Computed values

Y2TaNbO8 (space group I-4), 1 + 1 superlattice by DFT (PBEsol) → volume 12.1 Å³ per atom
Ba4Pt2CuAu (space group R3m), 2 + 2 superlattice by PET-OMat-S (machine-learned potential) → volume 39.6 Å³ per atom
TiW (space group Pm-3m) by r2SCAN meta-GGA → density of states within about 0.4 eV of the Fermi level 1.484 states/eV per atom
CdHgAs2P2 (space group C2), 1 + 1 superlattice by PET-OMAD-S (machine-learned potential) → shear modulus (Hill average) 19.82 GPa, Young's modulus (Hill average) 51.61 GPa, highest zone-centre vibration of the computed cell 358.3 cm⁻¹, Poisson's ratio (Hill average) 0.302, longitudinal speed of sound in a polycrystal 3.351 km/s, transverse speed of sound in a polycrystal 1.785 km/s
WCo4Cu (space group F-43m) by r2SCAN meta-GGA (remark: doubtful: two programs disagree under PBEsol) → extinction coefficient at 589 nm 4.419, extinction coefficient at 193 nm 2.143
WVS4 (space group Cmm2) by TASK → density of states within about 0.4 eV of the Fermi level 0.392 states/eV per atom
Cs2Zn2AsP (space group P-3m1), 2 + 2 superlattice by DFT (PBEsol) → density 4.849 g/cm³, mean distance to the nearest neighbour 2.843 Å, lattice constant a 4.155 Å, lattice constant c 23.02 Å, mean distance from As to its 3 nearest neighbours 2.399 Å, mean distance from P to its 3 nearest neighbours 2.399 Å
SrPtSn2Ge (space group I4mm) by r2SCAN meta-GGA → volume 24.2 Å³ per atom
RuC (space group P-6m2) by AM05 → formation energy 0.53 eV per atom
PdAg2Au2 (space group Pmmm), 1 + 1 superlattice by r2SCAN+rVV10 → density of states within about 0.4 eV of the Fermi level 0.293 states/eV per atom
TaVIr2 (space group P4/mmm), 2 + 2 superlattice by r2SCAN meta-GGA → calculated band gap 0.00 eV
Ba2ScBiN6 (space group P4/mmm), 2 + 2 superlattice by HSE06 hybrid DFT → density of states within about 0.4 eV of the Fermi level 0.786 states/eV per atom
Cr2Mn3In (space group P4/mmm) by SOGGA → density of states within about 0.4 eV of the Fermi level 1.029 states/eV per atom
Ti2Ni3 (space group I4/mmm) by r2SCAN meta-GGA (remark: doubtful: it includes the strain energy of another functional's geometry) → formation energy -0.41 eV per atom
BaSrNi6 (space group R-3m), 1 + 1 superlattice by MS-PBEl (remark: doubtful) → density of states within about 0.4 eV of the Fermi level 1.151 states/eV per atom
Cu2GeSe3 (copper germanium selenide) (space group Cc) by TM (remark: doubtful: it includes the strain energy of another functional's geometry) → formation energy -0.15 eV per atom; vs experiment: formation enthalpy = -173.9 kJ/mol (powder, 298 K, EMF with a solid Cu+ electrolyte)
V2GaC (space group P6_3/mmc) by r2SCAN meta-GGA → volume 11.8 Å³ per atom
LaGaTeSe (space group Pm), 2 + 2 superlattice by LDA+SOC (remark: doubtful) → electron effective mass 0.61 electron masses
monteponite (cadmium(II) oxide) by MS0 → density of states within about 0.4 eV of the Fermi level 0.239 states/eV per atom
Rh4Ni (space group I4/mmm) by MACE-MPA-0 (machine-learned potential) → volume 13.6 Å³ per atom
Ba8PbGeP2 (space group P4/mmm), 1 + 1 superlattice by HSE06 hybrid DFT → formation energy -0.75 eV per atom
PtAuAg2 (space group R-3m), 4 + 4 superlattice by r2SCAN meta-GGA → volume 16.7 Å³ per atom
NiPtO4 (space group P-3m1), 2 + 2 superlattice by HSE06 hybrid DFT → calculated band gap 1.36 eV
Y2SnGe (space group Amm2), 1 + 1 superlattice by r2SCAN meta-GGA → formation energy -0.91 eV per atom
Cs2BaSrSb2 (space group Pmma), 2 + 2 superlattice by DD-r2SCANH → calculated band gap 2.07 eV
ZrTiNb4Cd2 (space group P-4m2), 1 + 1 superlattice by r2SCAN meta-GGA → density of states within about 0.4 eV of the Fermi level 1.137 states/eV per atom
CuAu-ordered copper indium disulfide by PET-MAD-S 1.6 (machine-learned potential) → volume 21.2 Å³ per atom; vs experiment: CuInS2 (I-42d): volume = 21.04 Å³/atom (diffraction)
Ta4Pt4SiGe3 (space group Pm) by BEEF-vdW → density of states within about 0.4 eV of the Fermi level 0.496 states/eV per atom
Hf2FeIr (space group Fm-3m) by DFT-LDA → density of states within about 0.4 eV of the Fermi level 0.668 states/eV per atom, spin polarisation near the Fermi level 25.88 %, largest spin moment on one atom 0.946 μB, magnetocrystalline anisotropy (positive for an easy axis) 0.000 meV/atom, magnetocrystalline anisotropy per volume (positive for an easy axis) 0.000 MJ/m³, orbital moment of the most magnetic element 0.028 μB
TaSeS (space group P3m1), 3 + 3 superlattice by MS-B86bl → density of states within about 0.4 eV of the Fermi level 0.476 states/eV per atom
RuSn2 (space group I4/mcm) by PBEsol+DMFT → largest lasting moment of a d shell in the paramagnet 0.119 μB, largest instantaneous moment of a d shell 1.455 μB, mass enhancement of the quasiparticles 1.139
NaLiPbGeBr6 (space group R3) by PBEsol+D3 (remark: doubtful: it includes the strain energy of another functional's geometry) → formation energy -1.33 eV per atom